Task: estimate the SevenNet-l3i5 (machine-learned potential) result for ordered Mo1.5W1.5Pt [R32, #155] (remark: without LO-TO splitting).
Answer: ω_max(Γ) 228 cm-1

Task: estimate the PBEsol result for ZnYAl4 [P-3m1, #164] (remark: without LO-TO splitting).
Answer: ω_max(Γ) 434 cm-1

Q: What does HSE06 give for Sc2In2AlN5 [R3m, #160] (remark: without LO-TO splitting)?
A: The ω_max(Γ) is 698 cm-1.

Task: estimate the PBEsol result for HfZr2VN4 [P3m1, #156] (remark: without LO-TO splitting).
Answer: ω_max(Γ) 652 cm-1

Q: What does PBEsol give for Rb2ScCl5 [P4/mmm, #123] (using the Cs2ScCl5 cell parameters) (remark: without LO-TO splitting)?
A: The ω_max(Γ) is 312 cm-1.

Q: What does HSE06 give for ordered Ge0.625Si0.375 [R3m, #160] (uniaxial strain ε = +2.4% along [11-20]) (remark: without LO-TO splitting)?
A: The ω_max(Γ) is 414 cm-1.

Q: What does PBEsol give for Mg2Pt3As [R-3m, #166] (remark: without LO-TO splitting)?
A: The ω_max(Γ) is 286 cm-1.

Task: estimate the PET-MAD-S 1.6 (machine-learned potential) result for BaPdAg2 [R-3m, #166] (remark: without LO-TO splitting).
Answer: ω_max(Γ) 178 cm-1

Task: estimate the PET-MAD-S 1.6 (machine-learned potential) result for Cs2HgPbCl6 [Fm-3m, #225] (remark: without LO-TO splitting).
Answer: ω_max(Γ) 276 cm-1

Q: What does PBEsol give for magnetite (Fe3O4) [Fd-3m] (-1.5% uniaxial strain along [001]) (remark: doubtful; without LO-TO splitting)?
A: The ω_max(Γ) is 627 cm-1.
Measurements on unstrained Fe3O4 (cubic spinel (above Verwey transition), Fd-3m) find a highest zone-centre phonon of 670 cm⁻¹ (single crystal, 150 K, polarized Raman scattering).

Task: estimate the PBEsol result for Nb5RuCN5 [P3m1] (remark: without LO-TO splitting).
Answer: ω_max(Γ) 685 cm-1

Task: estimate the PBEsol result for GaAsSSe3 [P1, #1] (remark: without LO-TO splitting).
Answer: ω_max(Γ) 371 cm-1

Task: estimate the PBEsol result for tantalum diarsenide (TaAs2) [P4/nmm, #129] (remark: without LO-TO splitting).
Answer: ω_max(Γ) 255 cm-1
Experimentally, TaAs2 (C2/m) has a highest zone-centre phonon of 286 cm⁻¹ (by Raman scattering, on a single crystal).

Task: estimate the r2SCAN result for SrCaSc4O8 [F-43m] (+1.5% biaxial strain in the (110) plane) (remark: without LO-TO splitting).
Answer: ω_max(Γ) 636 cm-1

Task: estimate the r2SCAN result for Ir2Ru [Immm] (remark: without LO-TO splitting).
Answer: ω_max(Γ) 165 cm-1

Task: estimate the r2SCAN result for Rb2K2CdSb2 [R-3m, #166] (remark: without LO-TO splitting).
Answer: ω_max(Γ) 217 cm-1